At the PBE level, a 2D form of Mo2Se2TeS shows a unit-cell parameter a of 6.599 Å, a lattice parameter b of 6.843 Å, an average nearest-neighbour interatomic distance of 2.551 Å, a distance between the outermost atomic planes of 3.789 Å, a shortest Te–X distance (X in the first shell) of 2.783 Å and a longest Te–X distance (X = first-shell neighbor) of 2.806 Å.
According to HSE06@PBE, bixbyite gallium oxide has a calculated E_g (direct) of 3.881 eV. In experiments on Ga2O3 (β, C2/m), the smallest direct gap is 4.9 eV (ARPES).
At the r2SCAN level, Al3Cu in Pm-3m shows a calculated electronic band gap of 0.00 eV.
At the r2SCAN level, K2CaSiO4 in I-42m shows an electron effective mass m* of 0.51 m_e.
According to PET-OMAD-S (machine-learned potential), WGeSi in C2/m ((010) in-plane biaxial strain of +2.4%) has an average volume per atom of 14.6 Å³/atom.
At the LDA level, MnTiO4 in Cmmm ((100) in-plane biaxial strain of +2.4%) shows an average volume per atom of 9.9 Å³/atom.
At the PET-MAD-S 1.6 (machine-learned potential) level, alpha-quartz germanium dioxide in P3221 shows an average volume per atom of 13.7 Å³/atom. Experiment gives it a volume of 13.53 Å³/atom (diffraction).
According to PBEsol, Ti2NbN3 in Cmcm has a ΔH_f of -1.71 eV/atom.
At the r2SCAN level, Lu3NbO7 in Cmmm shows a ΔH_f of -3.57 eV/atom.
According to PBEsol, PtAgCu2 in R3m (with the lattice vectors of NiAgCu2) has a density of states within about 0.2 eV of the Fermi energy of 0.311 states/eV per atom, a mean Fermi velocity ⟨v_F⟩ of 9.360 10⁵ m/s, a direction-averaged Drude plasma frequency of 7.634 eV, an in-plane Drude plasma frequency of 8.084 eV, a c-axis Drude plasma frequency of 6.643 eV and a direction-averaged ρλ of 8.156 10⁻¹⁶ Ω m².
According to CHGNet 0.3.0 (machine-learned potential), SiGe5N8 in Pm (+1.2% biaxial strain in the (001) plane) has an average volume per atom of 12.5 Å³/atom.
According to r2SCAN+rVV10, cubic SrHfO3 in Pm-3m (remark: doubtful: it includes the strain energy of another functional's geometry) has a ΔH_f of -3.78 eV/atom. When SrHfO3 (Pnma) is measured, the formation enthalpy is -1784 kJ/mol, or -3.697 eV/atom (298 K, Kubaschewski's thermochemical tables).
According to PBE, Zn4Se2STe in Pm has a calculated E_g (direct) of 0.836 eV.
According to PET-OMAD-S (machine-learned potential), MgGeC2N4 in C2/m has a ΔH_f of -0.21 eV/atom.
According to PBE+D3(BJ), TiF2Br2 in Cmmm has a longest Br–X distance (X = first-shell neighbor) of 2.405 Å.
At the PET-OMat-S (machine-learned potential) level, W2Ta in P-3m1 (with the lattice vectors of W2Mo) (remark: without LO-TO splitting) shows a maximum zone-center phonon frequency (no LO-TO splitting) of 199 cm⁻¹.